trigonal ZrW2Se8 (space group P-3m1)
functional: PET-OMat-S+D3(BJ) (machine-learned potential)
heat of formation: -0.2 eV per atom

orthorhombic Co4Pd3Ru (space group Immm)
functional: PBEsol
magnetization M: 1.1 μ_B/atom

orthorhombic AuCuPdSn (space group Ama2)
functional: r2SCAN
remark: doubtful: two programs disagree under PBEsol
index of refraction at 193 nm: 1.434

monoclinic C3H4I2O2 (space group P21/c), under 0.5 GPa
functional: HSE06+D3
volume per atom: 16 Å^3/atom
lab value: C3H4I2O2 (P21/c) at ambient pressure: volume = 16.35 Å³/atom (130 K, diffraction)